DFT results

Mg2SnTe3 [P63/mmc] by r2SCAN+rVV10 → volume 28 Å³ per atom
cobalt(II,III) oxide [C2/m] by r2SCAN+U+rVV10 → volume 11 Å³ per atom [experiment: Co3O4 (Fd-3m): volume = 9.43 Å³/atom (301 K, diffraction)]